Computed values

Crystal & Space group & Case & Theory & Mean atomic volume [Å3/atom] & experiment \\
\hline
Ba3Mo2O7 & I4/mmm, no. 139 & - & PBEsol & 14 & - \\
GaAl2Sb3 & P3m1, no. 156 & uniaxial [0001] strain of -1.2% & PET-OMAD-S (machine-learned potential) & 29 & - \\
1T-SnSe2 & P-3m1 & +2% biaxial strain in the (0001) plane & PBEsol+D3(BJ) & 24 & unstrained SnSe2 (P-3m1): volume = 25.74 Å³/atom (diffraction) \\
Sn2ZnTe3 & P-3m1, no. 164 & - & PBE & 30 & - \\